Compound & Space group & Case & Theory & Remark & Result & observed \\
\hline
orthorhombic LaPt & Cmcm & - & PBEsol & - & energy of formation -1.11 eV per atom & formation enthalpy -199 kJ/mol (298 K, high temperature calorimetry) \\
tetragonal TlInSe$_{2}$ & I4/mcm & - & vdW-DF2 & - & isotropic shear modulus 9.56 GPa; isotropic Young's modulus 25.1 GPa; isotropic Poisson's ratio 0.311; elastic constant C11 32.8 GPa; elastic constant C12 15.3 GPa; elastic constant C13 11.7 GPa & C11 42.11 GPa (single crystal, ultrasonic pulse-echo overlap), C12 12.59 GPa (single crystal, ultrasonic pulse-echo overlap), C13 8.93 GPa (single crystal, ultrasonic pulse-echo overlap) \\
trigonal ZrSeS & P3m1 & - & rVV10 & - & calculated least direct gap 1.21 eV & - \\
zircon TbVO$_{4}$ & - & - & r2SCAN & - & elastic constant C66 17.2 GPa & C66 13.1 GPa \\
orthorhombic In$_{2}$Te$_{3}$ & Imm2 & - & SCAN & - & energy of formation -0.36 eV per atom & In2Te3 (F-43m): formation enthalpy -191.6 kJ/mol (298.15 K) \\
cubic TiCoSn & F$\bar{4}$3m & - & r2SCAN & - & cohesive energy 4.47 eV per atom & - \\
alpha-SeO$_{2}$ & - & - & PBE0 & - & volume 15.6 Å³ per atom & volume 14.75 Å³/atom (286 K, diffraction) \\
hexagonal Zn$_{2}$Mo$_{3}$O$_{8}$ & P6$_{3}$mc & at the r2SCAN+U geometry & an optimally tuned hybrid with spin-orbit coupling & - & calculated band gap 2.96 eV & band gap 1.75 eV (polar hexagonal A2Mo3O8 (kamiokite type), single crystal, optical transmittance) \\
MoI2 & Cmce & - & LDA & - & net moment 0.00 μB per atom & - \\
Mg3Al2Si3O12 & Ia-3d & - & r2SCAN, at 300 K with vibrations & - & volume 9.5 Å³ per atom & volume 9.36 Å³/atom (30 K, diffraction) \\
α-spodumene (LiAlSi$_{2}$O$_{6}$) & - & - & r2SCAN & - & isotropic shear modulus 85.4 GPa; isotropic Young's modulus 215 GPa; isotropic Poisson's ratio 0.257; elastic constant C11 229 GPa; elastic constant C12 96.9 GPa; elastic constant C13 106 GPa & shear modulus 72 GPa (spodumene, single crystal, 298 K, isotropic average), Poisson's ratio 0.26 (spodumene, isotropic Voigt-Reuss-Hill average from single-crystal elastic constants); LiAlSi2O6 (keatite type, P41212): Young's modulus 118 GPa (ceramic) \\
Ca12Al14O33 & I-4 & - & HSEsol & the highest of several in any direction & LO phonon at Γ 948 cm⁻¹ & - \\